Simulation summary

When the Sr(Ca) defect in SnIn8Ca2 (space group Cmmm) (on 1 of 6 sublattice sites) is calculated with r²SCAN+SOC, the density of electronic states g(E) within roughly 0.4 eV on either side of the Fermi level is 0.463 states/eV per atom.
When the neutral Sn(U) defect in SnRhU (space group P-62m) (27-atom host supercell) is calculated with DFT (PBEsol), the density of electronic states g(E) within roughly 0.4 eV on either side of the Fermi level is 1.804 states/eV per atom, the spin polarization near the Fermi level is 73.81 %, the cell spin magnetic moment is 15.66 Bohr magnetons and the maximum site-projected spin moment is 1.829 Bohr magnetons.
We ran r2SCAN meta-GGA on Cs2RuCl6 (space group Fm-3m) and found that its lattice constant a is 10.28 angstrom, its crystal density is 3.542 g/cm^3, its mean NN distance is 2.631 angstrom and its minimum atomic pair distance r_min is 2.342 angstrom.
We ran r²SCAN+rVV10 on the Zn(Ge) defect (site 1 of 2) in Ge-III (on 1 of 48 sublattice sites) and found that its substitutional energy is 1.4 eV.
We ran r2SCAN meta-GGA on the Al(Si) defect (next to 3 C and 1 Ge) in SnSi3C2Ge2 (space group P3m1) (on 1 of 12 sublattice sites) and found that its substitutional energy is -1.6 eV.
We ran rVV10 on Bi5SbS4Te5 (space group Cm) and found that its conduction-band effective mass is 0.14 mₑ.
We ran DFT (PBEsol) on In substituting for Pd (site 3 of 3) in Pd5Sn (space group C2/m) (1 in 30) and found that its substitutional energy is -0.5 eV.
We ran DFT (PBEsol) on Zr4CoGa (space group P4/mcc) and found that its ΔHf is -0.4 eV per atom.
When the (100) facet of HgK2GeSe4 (space group I-42m) (film 11.9 angstroms in thickness) is calculated with BLYP, the conduction band minimum below the vacuum level is 3.2 eV.
We ran MS0 on a neutral Cu interstitial in BaPbZr2O6 (space group Cm) (30-atom cell, from the pure elements) (remark: doubtful: it includes the strain energy of another functional's geometry) and found that its defect formation energy is 2.9 eV.
We ran r2SCAN meta-GGA on Ba2YZrO6 (space group C2/m) and found that its lattice constant a is 10.51 angstrom, its b-axis lattice constant is 6.069 angstrom and its c-axis lattice parameter is 6.109 angstrom.
We ran DFT (PBEsol) on La4Se3S (space group Pm-3m) and found that its bulk modulus is 80 GPa.
When the (100) facet of Ti2FeSi2 (space group P4/mbm) (film 12.0 angstroms in thickness) is calculated with DFT (PBEsol), the density of electronic states g(E) within roughly 0.2 eV on either side of the Fermi level is 0.668 states/eV per atom, the spin polarization near the Fermi level is -10.13 % and the maximum site-projected spin moment is 0.975 Bohr magnetons.
When the (11-20) facet of Al2CuNi2 (space group P3m1) (film 7.9 angstroms in thickness) is calculated with DFT (PBEsol), the density of electronic states g(E) within roughly 0.2 eV on either side of the Fermi level is 0.546 states/eV per atom.
We ran r2SCAN meta-GGA on Sc3Y3C2 (space group C2) and found that its crystal density is 3.916 g/cm^3, its mean NN distance is 2.354 angstrom, its lattice constant a is 6.060 angstrom, its b-axis lattice constant is 10.57 angstrom, its c-axis lattice parameter is 6.058 angstrom and its β (conventional cell) is 111.5 deg.
When the (010) surface of V5Ni (space group Cmmm) (12.0 Å film) is calculated with DFT (PBEsol), the work function Φ is 4.8 eV.
When HgIn4Se3 (space group Pmn21) is calculated with PET-OMat-S (machine-learned potential), the Hill shear modulus is 4.95 GPa, the E_Hill is 13.92 GPa, the Poisson's ratio (Hill) is 0.407, the vL (polycrystal) is 2.426 km/s, the shear sound speed (polycrystalline) is 0.961 km/s and the Debye temperature derived from elastic moduli is 99.36 K.
When the (101) facet of Al5Cu (space group P4/mmm) (film 5.4 angstroms in thickness) is calculated with vdW-DF3-opt2, the work function Φ is 4.4 eV.
We ran r2SCAN meta-GGA on the (0001) facet of hexagonal BiK3 (space group P63/mmc) (film 16.3 angstroms in thickness) and found that its IP is 2.4 eV.
When the neutral Ti(Nb) defect in Zn4NbTi (space group F-43m) (24-atom host supercell) is calculated with HISS, the density of electronic states g(E) within roughly 0.4 eV on either side of the Fermi level is 0.660 states/eV per atom.
We ran r2SCAN meta-GGA on the (110) facet of Sn3ZnMg4 (space group P4/mmm) (film 6.8 angstroms in thickness) and found that its mean NN distance is 2.966 angstrom, its geometric slab thickness excluding atomic radii is 5.004 angstrom and its minimum atomic pair distance r_min is 2.746 angstrom.
When Al3CuY3Si2 (space group P-62m) is calculated with HSE06 hybrid DFT, the density of electronic states g(E) within roughly 0.2 eV on either side of the Fermi level is 0.347 states/eV per atom.
When the (010) surface of Mg2Ir3Zn3 (space group Amm2) (17.8 Å film) is calculated with DFT (PBEsol), the density of electronic states g(E) within roughly 0.2 eV on either side of the Fermi level is 0.562 states/eV per atom.
We ran HSE06 hybrid DFT on Na2KCsSe2 (space group P21/m) and found that its crystal density is 3.285 g/cm^3, its mean NN distance is 3.116 angstrom, its lattice constant a is 9.336 angstrom, its b-axis lattice constant is 4.883 angstrom, its c-axis lattice parameter is 9.343 angstrom and its β (conventional cell) is 116.9 deg.
When Te substituting for Ni in Ni2SiO4 (space group Fd-3m) (1 in 8) is calculated with r2SCAN meta-GGA, the cell spin magnetic moment is 14 Bohr magnetons and the maximum site-projected spin moment is 1.685 Bohr magnetons.
When a neutral Ga-on-In antisite in a sheet of InGa3Se3S (32-atom cell) is calculated with rVV10, the conduction band minimum below the vacuum level is 4.3 eV.
We ran r²SCAN+SOC on In4La3Mg2 (space group C2/m) and found that its density of electronic states g(E) within roughly 0.2 eV on either side of the Fermi level is 0.560 states/eV per atom.
When a neutral O interstitial in CaRhNiSi2 (space group I-4m2) (25-atom cell) is calculated with DFT (PBEsol), the density of electronic states g(E) within roughly 0.4 eV on either side of the Fermi level is 0.495 states/eV per atom.
When the Mn(Cr) defect (next to 8 Au and 4 Cr) in Au5Cr3 (space group Cmmm) (on 1 of 12 sublattice sites) is calculated with DFT (PBEsol) (remark: not the ground state), the density of electronic states g(E) within roughly 0.4 eV on either side of the Fermi level is 0.792 states/eV per atom, the spin polarization near the Fermi level is 34.38 %, the cell spin magnetic moment is 48.15 Bohr magnetons and the maximum site-projected spin moment is 3.918 Bohr magnetons.
We ran HSE06 hybrid DFT on ZnSr2TeO6 (space group C2/m) and found that its calculated largest energy gap near the Fermi level is 3.464 eV and its calculated gap between the highest occupied and lowest unoccupied levels is 3.464 eV. Measurements on ZnSr2TeO6 (C2/m) find a band gap of 4.14 eV (powder, 298 K, diffuse reflectance).
We ran DFT (PBEsol) on Cr2W3 (space group P4/mmm) (remark: without LO-TO splitting) and found that its ω_max(Γ) is 330 cm-1.
When the (110) facet of Fe3Ta2La (space group P4/mmm) (film 10.7 angstroms in thickness) is calculated with r2SCAN meta-GGA, the calculated bandgap is 0.0 eV.